- Sb2B3N3Te3 [P321, trigonal]: r²SCAN+rVV10 mass density 5.02 g/cm^3, signed distance to the hull of all other phases (positive above) 14 meV per atom, E_coh per atom 5.03 eV atom⁻¹
- Ti3BO [Pnma, orthorhombic]: r²SCAN B0 205 GPa
- Sb2Se2S [Pnma, orthorhombic]: HSE computed band-gap energy 1.48 eV; vs observed: Sb2Se2S (alloy, Pnma): band gap 1.25 eV (nanostructure, optical absorption)
- Hf3ZnC2 [P63/mmc]: r²SCAN mass density 11.47 g/cm^3, signed distance to the hull of all other phases (positive above) 52 meV per atom, E_coh per atom 6.76 eV atom⁻¹, DOS(EF) 0.27 per eV per atom
- Rh2GeS5 [C2/c, monoclinic]: r²SCAN+rVV10 net spin moment 0.00 μB per atom
- Ruddlesden–Popper Sr3Fe2O5F2: r²SCAN mass density 5.09 g/cm^3, signed distance to the hull of all other phases (positive above) 18 meV per atom, E_coh per atom 5.39 eV atom⁻¹
- Cu5MgO8 [P2_1/c, monoclinic]: r²SCAN net spin moment 0.00 μB per atom
- Mo5P3 [P2_1/m, monoclinic]: r²SCAN+rVV10 mass density 8.25 g/cm^3, signed distance to the hull of all other phases (positive above) 195 meV per atom, E_coh per atom 5.43 eV atom⁻¹, DOS(EF) 0.56 per eV per atom
- ZnInGaS4 [I-4], (100) surface: r²SCAN+rVV10 surface energy σ 0.71 J/m²
- Ta20Os7Au3 [Amm2, orthorhombic], (001)-oriented surface: r²SCAN surface energy σ 2.77 J/m²
- YAlB4 [Cmmm, orthorhombic], (001)-oriented surface: r²SCAN work function φ 3.14 eV
- Zr3Si [P42/n]: r²SCAN atomic volume 20.6 A^3/atom
- SrYPd2Bi3 [Pmm2, orthorhombic]: r²SCAN computed band-gap energy 0.00 eV
- Ag2CuO(SeO3) [P-1, triclinic]: r²SCAN+rVV10 max. atomic moment 0.59 Bohr magnetons, magnetisation μ0M 0.00 T, energy of the lowest non-ferromagnetic order relative to the ferromagnetic state -55 meV per magnetic atom
- P3N5 [P2_1/c, monoclinic]: r²SCAN B0 128 GPa; vs observed: P3N5 (Imm2): bulk modulus 130.3 GPa (powder, high-pressure XRD)
- Zn4Ge4SbAs7 [F-43m, cubic]: r²SCAN net spin moment 0.00 μB per atom